{"compound": "Hg1 Se3 Te2 Zn4", "space_group": "R3m", "method": "DFT-PBEsol", "calculated band-gap energy [eV]": 0.00}
{"compound": "Ca2C3", "space_group": "Pnnm", "method": "DD-RSH-CAM+SOC", "calculated band-gap energy [eV]": 2.68}
{"compound": "Ba2 S1 Se1 Te2", "space_group": "P1", "system": "-2.4% (001) biaxial strain", "method": "evGW0@r2SCAN", "calculated band-gap energy [eV]": 1.78}
{"compound": "C2 Cr4 Ge3 La2 Si1", "space_group": "I4mm", "method": "MN15-L", "calculated band-gap energy [eV]": 0.00}
{"compound": "Au1 Ga1 Ni2", "space_group": "Cmmm", "method": "DFT-HSE06", "calculated band-gap energy [eV]": 0.00}
{"compound": "Ti1 W5", "space_group": "P-3m1", "method": "DFT (LDA)", "calculated band-gap energy [eV]": 0.00}
{"compound": "Hg1 Pb1 Se1 Te1", "space_group": "P-6m2", "system": "in the SnHgSeTe lattice", "method": "r2SCAN+rVV10", "calculated band-gap energy [eV]": 0.00}
{"compound": "B3 Ga1 In1 N5", "space_group": "Cm", "method": "DFT-HSE06", "calculated band-gap energy [eV]": 3.40}
{"compound": "Al1 Au3 Ga2 O6", "space_group": "C2/m", "method": "DFT-r2SCAN", "calculated band-gap energy [eV]": 0.52}
{"compound": "Au1 Ca2 In1", "space_group": "P4/mmm", "method": "DFT-HSE06", "remark": "doubtful: it relaxed to a cell whose proportions differ from the given one's by over 8%", "calculated band-gap energy [eV]": 0.00}
{"compound": "La1 P1 Ru2 Si1", "space_group": "I4mm", "method": "DFT-HSE06", "calculated band-gap energy [eV]": 0.00}
{"compound": "In1 Te2 Y1", "space_group": "Amm2", "method": "DFT (LDA)", "calculated band-gap energy [eV]": 0.00}
{"compound": "Ga3 In1 N4", "space_group": "Pmm2", "system": "at 8 GPa", "method": "DFT-HSE06", "calculated band-gap energy [eV]": 2.28, "observed": "In0.25Ga0.75N (alloy, wurtzite, P63mc): band gap = 2.71 eV (film, spectroscopic ellipsometry)"}
{"compound": "KZnCl3", "space_group": "Cmc21", "method": "RS-DDH", "calculated band-gap energy [eV]": 7.33}
{"compound": "Br4 K1 Pd1 Rb1", "space_group": "Pmmm", "method": "r2SCANh", "calculated band-gap energy [eV]": 2.39}
{"compound": "wurtsalt ZnZrN2", "space_group": "P3m1", "system": "+3% (0001) biaxial strain", "method": "optB86b-vdW", "calculated band-gap energy [eV]": 2.14}
{"compound": "Ge2 Nb2 Ti1 Y1", "space_group": "P4mm", "method": "HSEsol", "calculated band-gap energy [eV]": 0.00}
{"compound": "Fe2 Ni1 Sn1", "space_group": "F-43m", "method": "optB88-vdW", "calculated band-gap energy [eV]": 0.00}
{"compound": "SnGe9", "space_group": "I-4m2", "method": "HISS", "remark": "doubtful", "calculated band-gap energy [eV]": 0.80, "observed": "Ge0.9Sn0.1 (alloy, Fd-3m): smallest direct gap = 0.53 eV (film, 59 nm, 82 K, photovoltage spectroscopy)"}
{"compound": "Ga1 O1 P1 Sr1", "space_group": "P3m1", "system": "in the BaGaPO lattice", "method": "DFT-r2SCAN", "calculated band-gap energy [eV]": 1.89}
{"compound": "Hg1 Li2 Si1 Te4", "space_group": "I-42m", "method": "r2SCAN+D4", "calculated band-gap energy [eV]": 1.19}
{"compound": "Cd1 S3 Te2 Zn4", "space_group": "R3m", "system": "under biaxial strain of +1.5% in the (11-20) plane, other dimensions fixed", "method": "HISS", "calculated band-gap energy [eV]": 1.53}
{"compound": "Sc2ZnAl3", "space_group": "R-3m", "method": "HISS", "calculated band-gap energy [eV]": 0.00}
{"compound": "Ga2 Hf1 Mg1 O6", "space_group": "R3", "system": "under uniaxial strain of -2.4% in the [11-20] direction", "method": "DFT-HSE06", "calculated band-gap energy [eV]": 5.45}
{"compound": "Li1 O6 Pb2 Sc1", "space_group": "R3", "system": "uniaxial [11-20] strain of +1.6%, laterally clamped", "method": "MS0", "calculated band-gap energy [eV]": 1.34}
{"compound": "Be1 Li2 Sb2 Zn1", "space_group": "P-4m2", "method": "DSH", "calculated band-gap energy [eV]": 1.31}
{"compound": "Ba1 Ru2 Sn1", "space_group": "R-3m", "method": "DFT-HSE06", "calculated band-gap energy [eV]": 0.00}
{"compound": "Al1 B2 N2 P1", "space_group": "I-4m2", "system": "under uniaxial strain of -1.5% in the [110] direction", "method": "DFT (LDA)", "calculated band-gap energy [eV]": 1.00}
{"compound": "Ga1 N3 Sc2", "space_group": "I4/mmm", "system": "under biaxial strain of +2% in the (001) plane, other dimensions fixed", "method": "DFT-HSE06", "calculated band-gap energy [eV]": 1.56}
{"compound": "FeCo3Ga4", "space_group": "P4/mmm", "method": "PBEsol+DMFT", "calculated band-gap energy [eV]": 0.00}
{"compound": "zirconium diantimonide", "space_group": "I4/mcm", "method": "DFT-HSE06", "calculated band-gap energy [eV]": 0.00}
{"compound": "greenockite (cadmium monosulfide)", "system": "+1% (11-20) biaxial strain", "method": "DFT-HSE06", "calculated band-gap energy [eV]": 2.07, "observed": "unstrained CdS (P63mc): band gap = 2.42 eV"}